First-principles data

1. InGa2N3 (I-4m2), +2% uniaxial strain along [001], other dimensions held: GGA-PBEsol mean distance to the closest neighbouring atom 2.003 Å, shortest N–neighbor distance in the first coordination shell 1.973 Å, d_max from N to its first coordination shell 2.148 Å
2. GaAl3B2As6 (Cm), (001) biaxial strain, ε = -1.5%: rSCAN direction-averaged hole mass mh (harmonic mean) 0.251 m_0
3. SbSBr (Pnma), +2% biaxial strain in the (010) plane: PBE+D3(BJ) calculated smallest direct gap 1.819 eV; vs experimental value: unstrained SbSBr (Pnma): band gap = 2.22 eV
4. GaAl5P3As3 (P3m1), at 2 gigapascals: r2SCANh calculated bandgap energy 2.11 eV